DFT results

PBEsol run on TiTaC2 (space group P4/mmm) finished: formation enthalpy = -0.86 eV atom⁻¹
Stillinger-Weber (force field) run on Zn2SeTe (space group P-4m2), under an applied pressure of 2 GPa finished: average volume per atom = 25.0 Å³ per atom
PBE run on CoCuAl2 intermetallic (space group Fm-3m) finished: N(E) within ~0.2 eV of E_F = 0.517 states/eV per atom, average electron speed at the Fermi level = 5.494 10⁵ m/s
PBE run on cubic GaSb finished: average volume per atom = 30.5 Å³ per atom
PBEsol run on orthorhombic OsB2 (space group Pmmn), (010) biaxial strain, ε_∥ = +2.4%, ε_⊥ = 0 finished: N(E) within ~0.2 eV of E_F = 0.217 states/eV per atom, intraband plasma frequency ω_p (isotropic average) = 4.428 eV, direction-averaged ρλ = 15.35 10⁻¹⁶ Ω m², ΔE vs. the undeformed cell = 24.85 meV per atom, average in-plane stress (tensile positive) = 17.23 GPa
PBEsol run on CaPbF6 (space group Fm-3m) finished: formation enthalpy = -2.69 eV atom⁻¹
PBE run on Ag (space group Fm-3m) finished: average volume per atom = 17.7 Å³ per atom [measured: volume 17.05 Å³/atom (293 K, diffraction)]
PBEsol run on Cs2AuSbCl6 (space group Fm-3m) finished: average volume per atom = 29.4 Å³ per atom
r²SCAN run on LaB6 (space group Pm-3m) finished: electron-phonon coupling strength λ = 0.224, mean free path l_e of conduction electrons at 300 K = 23.94 nm [measured: electron–phonon coupling constant 0.33 (by McMillan's formula, from superconducting transition temperature)]
PBEsol run on wurtzite ZnS (space group P63mc), +3% biaxial strain in the (0001) plane, other dimensions held finished: theoretical minimum direct band gap = 1.921 eV [measured: unstrained ZnS (2H, P63mc): band gap 3.91 eV (2 K, gap at Gamma)]
PET-OMAD-S (machine-learned potential) run on SrBa3N2Br2 (space group Pm) finished: Voigt–Reuss–Hill shear modulus = 20.38 GPa, Young's modulus (Voigt–Reuss–Hill average) = 52.24 GPa, highest Γ-point phonon frequency of the simulation cell = 353.5 1/cm, mixing enthalpy with respect to R-3m Sr2NBr and R-3m Ba2NBr = 10.56 meV per atom, Poisson's ratio from the Hill-averaged bulk and shear moduli = 0.281, polycrystalline longitudinal elastic wave velocity v_l = 3.580 km s⁻¹
PET-OMAD-S (machine-learned potential) run on InN (indium nitride) (space group Cmc21) finished: bulk modulus B = 129 GPa [measured: InN (wurtzite, P63mc): bulk modulus 140 GPa (300 K, adiabatic, derived from measured elastic constants)]